{"formula": "rhombohedral Mg4SeTe3", "sg": "R3m, no. 160", "xc": "r2SCAN", "remark": "without LO-TO splitting", "highest Γ-point phonon frequency [cm^-1]": 307}
{"formula": "trigonal Ga2Al2AsSb3", "sg": "P3m1, no. 156", "xc": "rev-vdW-DF2", "electronic DOS in a window of about ±0.2 eV centered on the Fermi energy [states/eV per atom]": 0.036}
{"formula": "orthorhombic K2Na2Mg3ZnP4", "sg": "Fmm2, no. 42", "xc": "PET-MAD-S 1.6 (machine-learned potential)", "volume [Å^3/atom]": 22.6}
{"formula": "rhombohedral MgSnBr6", "sg": "R-3, no. 148", "case": "(0001) in-plane biaxial strain of +1.5%", "xc": "r2SCAN", "ΔE vs. the undeformed cell [meV/atom]": 1.488, "mean in-plane stress (negative in compression) [GPa]": 0.526}
{"formula": "RbTaF6", "sg": "Fm-3m", "case": "+2% uniaxial strain along [001]", "xc": "r2SCAN+D3(BJ)-ATM", "average high-frequency dielectric constant": 1.652, "isotropically averaged refractive index n(λ → ∞)": 1.285, "extraordinary minus ordinary refractive index": -0.002}
{"formula": "rhombohedral ZrSn3S8", "sg": "R-3m, no. 166", "xc": "r2SCAN", "D_calc [g/cm³]": 4.087, "mean NN distance [Å]": 2.579, "cell parameter a [Å]": 7.386, "c-axis length [Å]": 18.16, "mean distance between the zirconium site and the 6 closest atoms [Å]": 2.593}
{"formula": "orthorhombic Sn2Ge4SiC", "sg": "Fmm2, no. 42", "xc": "HSE03", "calculated band-gap energy [eV]": 0.00}
{"formula": "monoclinic YAlI4", "sg": "C2/m, no. 12", "xc": "r2SCAN+rVV10", "volume [Å^3/atom]": 40.0}
{"formula": "tetragonal Nb5W3", "sg": "P4/mmm, no. 123", "xc": "PET-OMAD-S (machine-learned potential)", "remark": "without LO-TO splitting", "highest Γ-point phonon frequency [cm^-1]": 235}
{"formula": "orthorhombic AgSbSe", "sg": "Pnma, no. 62", "xc": "PET-MAD-S 1.6 (machine-learned potential)", "mean phonon thermal conductivity κph at a temperature of 300 K [W/(m K)]": 0.443, "isotopically pure lattice thermal conductivity κ_pure at 300 K, averaged over x, y and z [W/(m K)]": 0.443}
{"formula": "CuBC4N4", "sg": "P-43m", "case": "-2.4% biaxial strain in the (111) plane", "xc": "r2SCAN", "volume [Å^3/atom]": 15.4}
{"formula": "β-Ti3Au", "xc": "LAK", "electronic DOS in a window of about ±0.4 eV centered on the Fermi energy [states/eV per atom]": 1.022}
{"formula": "rhombohedral BaZnAsI", "sg": "R-3m, no. 166", "xc": "mTASK", "hole effective mass (harmonic mean over directions) [mₑ]": 0.405}
{"formula": "tetragonal LiCd2AlSe4", "sg": "I-4, no. 82", "case": "at a pressure of 4 GPa", "xc": "r2SCAN", "volume change [%]": -7.174}
{"formula": "orthorhombic CaO", "sg": "Cmcm, no. 63", "xc": "PBEsol", "volume [Å^3/atom]": 14.7, "observed": "CaO (Fm-3m): volume = 13.95 Å³/atom (298 K, diffraction)"}
{"formula": "tetragonal SrYSi4", "sg": "I-4m2, no. 119", "xc": "optB88-vdW", "calculated band-gap energy [eV]": 0.00}
{"formula": "orthorhombic HfPdSi", "sg": "Pnma, no. 62", "xc": "HSE06", "calculated band-gap energy [eV]": 0.00}
{"formula": "Ag2MnGeS4", "sg": "I-4", "xc": "PBEsol+DMFT", "long-time d-shell moment in the paramagnet (maximum over sites) [Bohr magnetons]": 4.751, "max. instantaneous d moment [Bohr magnetons]": 4.777}
{"formula": "tetragonal Au2Cu2TiS4", "sg": "I-42m, no. 121", "case": "cell parameters taken from Ag2Cu2TiS4", "xc": "evGW0@r2SCAN", "calculated lowest direct band-gap energy E_dir [eV]": 1.304}
{"formula": "Sn3Si6C", "sg": "Imm2", "case": "at 1 GPa", "xc": "HSE06", "electronic DOS in a window of about ±0.2 eV centered on the Fermi energy [states/eV per atom]": 0.091}
{"formula": "trigonal B2NP", "sg": "P3m1, no. 156", "xc": "r2SCAN", "E_f [eV atom⁻¹]": -0.32}
{"formula": "Zr2RuSi2", "sg": "Immm", "case": "+0.5% uniaxial strain along [001]", "xc": "r2SCAN", "volume [Å^3/atom]": 16.8}
{"formula": "monoclinic Te4Sb3AsCl4", "sg": "Cm, no. 8", "case": "(001) in-plane biaxial strain of -3%", "xc": "LDA", "remark": "without LO-TO splitting", "highest Γ-point phonon frequency [cm^-1]": 217}
{"formula": "orthorhombic Nb2Pd3", "sg": "Immm, no. 71", "case": "under uniaxial strain of -1.5% in the [010] direction", "xc": "r2SCAN+SOC", "volume [Å^3/atom]": 15.8}